crystal	symmetry	system	theory	remark	result	expt.
AuBe5-type HfNi$_5$	-	Pt replacing Ni (6-fold site), 1 in every 20 substituted	BLYP	-	maximum local spin moment 0.003 μ_B	-
lacunar spinel GaNb$_4$Se$_8$	-	-	r2SCAN	-	lattice parameter a 10.48 Å	a = 10.44 Å (powder, 300 K, X-ray diffraction)
MoN	-	(11-20) film, about 7 Å thick, with Nb for the outermost Mo	r2SCAN	-	electron work function 4.13 eV	-
Mg$_3$Zn$_2$O$_5$	#166	Cu replacing Mg (site 2 of 2), 1 in every 12 substituted	HSEsol	-	calculated largest gap near E$_F$ 1.790 eV; calculated gap between the highest occupied and lowest unoccupied levels 0.000 eV; total magnetic moment per cell 1 μ_B; maximum local spin moment 0.628 μ_B	-
Sn$_4$S$_4$SeTe$_3$	#160	-	LDA	-	electronic density of states near the Fermi level (within about 0.4 eV) 0.282 states/eV per atom	-
GeBi2Te4	-	sheet, under +1% of biaxial strain in its plane	r2SCAN	-	electron affinity χ 4.21 eV	-
FeCoNi	#156	-	PET-OMat-S (machine-learned potential)	-	lowest zone-center optical phonon frequency (negative if imaginary) 134.9 cm^-1	-
ScTa$_2$V	#25	Nb replacing Sc, 1 in every 8 substituted	PBE	doubtful	ΔE$_{sub}$ -0.87 eV	-
SnSi4C5	P3m1	Bi substituting for Sn, 1 in 4	PET-OMat-S (machine-learned potential)	-	ΔE$_{sub}$ 2.37 eV	-
Cu$_4$Cl$_3$Br	#156	Se replacing Cl (site 3 of 3), 1 in every 12 substituted	PBE+D3	doubtful: it includes the strain energy of another functional's geometry	ΔE$_{sub}$ 0.56 eV	-
TiVSi4	Amm2	(010) surface, 5.2 Å film	BLYP	doubtful: it includes the strain energy of another functional's geometry	surface energy per unit area 1.33 J/m²	-
Pd$_3$PtGe$_2$Si$_2$	#6	-	PBE	-	electronic density of states near the Fermi level (within about 0.4 eV) 0.292 states/eV per atom; formation energy referenced to the Pmc21 phases of Pt$_2$GeSi and Pd$_2$GeSi -11.12 meV per atom	-
InGa$_3$Al$_2$N$_6$	#8	-	PBE	-	lattice parameter a 11.97 Å; b 3.240 Å; cell parameter along the c axis 7.713 Å	-
B20 MnGe(001) surface	-	slab thickness = 4.7 Å	PBEsol	-	surface energy per unit area 1.54 J/m²	-
Cu3TaSeS3	R3m	-	LDA	doubtful: it includes the strain energy of another functional's geometry	formation energy referenced to the P-43m phases of Cu$_3$TaS$_4$ and Cu$_3$TaSe$_4$ -3.408 meV per atom	-
Hf2TiC3	I4/mmm	-	SevenNet-0 (machine-learned potential)	-	ΔE$_f$ -0.92 eV atom⁻¹	-
Hf$_4$ZrC$_5$	#71	-	PET-MAD-S 1.6 (machine-learned potential)	-	average volume per atom 12.6 Å³ per atom	-
W$_2$SSe$_3$	#26	2D slab, 2L	optB88-vdW	doubtful	electron affinity χ 4.29 eV	-
TiTaRu$_2$(110) surface	#123	slab thickness = 4.3 Å	r2SCAN+rVV10	doubtful: it includes the strain energy of another functional's geometry	surface energy per unit area 2.63 J/m²	-
GaSe	-	2D slab	PBEsol	-	lattice parameter a 3.757 Å; b 22.14 Å; thickness d from the bottommost to the topmost atom 5.304 Å	-
Hf$_2$SnTe$_6$	#164	In replacing Sn, 1 in every 4 substituted	PBE+D3(BJ)	-	ΔE$_{sub}$ -0.03 eV	-
WMoGeSi$_3$(010) surface	#38	slab thickness = 9.1 Å	PBEsol	-	electron work function 4.38 eV	-
Bi$_3$SbSe$_2$Te$_4$(010) surface	#8	slab thickness = 6.4 Å	PET-OMAD-S+D3(BJ) (machine-learned potential)	-	surface energy per unit area 0.79 J/m²	-
LiRuF$_6$	#148	-	r2SCAN	-	maximum local spin moment 2.214 μ_B	-
galena (PbS)	Fm-3m	(001) surface, 8.9 Å film	HSE06	-	ionisation energy 4.69 eV	PbS (Fm-3m): ionisation energy = 5 eV (photoemission threshold)
A-type Lu$_2$O$_3$(10-11) surface	#164	slab thickness = 10.9 Å	PBE	-	electron affinity χ 2.06 eV	Lu2O3 (Ia-3): electron affinity = 2 eV
Ni$_2$CuSn	#40	-	PET-OMat-S (machine-learned potential)	without LO-TO splitting	highest phonon wavenumber at q = 0 (without LO–TO splitting) 242 cm^-1	-
AuCu3Sn4	P2/m	Bi substituting for Sn (next to 2 Au and 4 Cu), 1 in 16	r2SCAN	-	electronic density of states near the Fermi level (within about 0.4 eV) 0.346 states/eV per atom	-
ScAl$_2$B$_5$N$_8$	#8	-	r2SCAN	-	m$_e$* 0.48 m_0	-
TiSe	P63/mmc	(10-10) surface, 11.6 Å film	PBEsol	-	surface energy per unit area 1.08 J/m²	-
Mg$_2$SnSiN$_4$(100) surface	#82	slab thickness = 7.1 Å	PBEsol	-	surface energy per unit area 2.97 J/m²	-
Cd$_2$PI(11-20) surface	#160	slab thickness = 6.5 Å	LDA	-	electron affinity χ 4.07 eV	-